Calculated properties

| Formula | Symmetry | Case | Functional | Remark | Calculated bandgap [eV] | measured |
|---|---|---|---|---|---|---|
| NaHg<sub>2</sub>LaP<sub>2</sub> | P-3m1 | - | HSE06 | - | 0.00 | - |
| Ti<sub>3</sub>Ag | Pm-3m | - | PBEsol | - | 0.00 | - |
| Ba2Mg6In | P-3m1 | - | PBEsol | - | 0.00 | - |
| In<sub>4</sub>GaN<sub>5</sub> | I4/m | ε_[100] = -0.8%, uniaxial | MS-B86bl | - | 0.29 | Ga0.2In0.8N (alloy, P63mc): band gap = 0.98 eV (film, 10 K, photoluminescence) |
| MnRu<sub>4</sub>Pb<sub>3</sub> | I4/mmm | +1.6% equibiaxial strain in (001) | HISS | - | 0.00 | - |
| SiSSe | P21/c | -1% uniaxial strain along [001] | r2SCAN+D3(BJ) | - | 3.08 | - |
| Co4Pt5Zn | P4/mmm | - | PBEsol | - | 0.00 | - |
| Ga<sub>2</sub>SbP<sub>2</sub>As | Pmm2 | in the Ga<sub>2</sub>AlP<sub>2</sub>As lattice | HSE06 | - | 0.00 | - |
| Mg<sub>2</sub>HgZn<sub>2</sub>Se<sub>5</sub> | R3m | - | HSE06 | - | 1.50 | - |
| ZnHgTe2 | P21/m | - | rev-vdW-DF2 | - | 0.18 | - |
| CO<sub>2</sub> | R-3c | - | DSH | - | 12.22 | - |
| C14H12N2O4 | P-1 | +1.6% biaxial strain in the (001) plane | r2SCAN+rVV10 | doubtful: the cell may not be fully relaxed | 3.11 | - |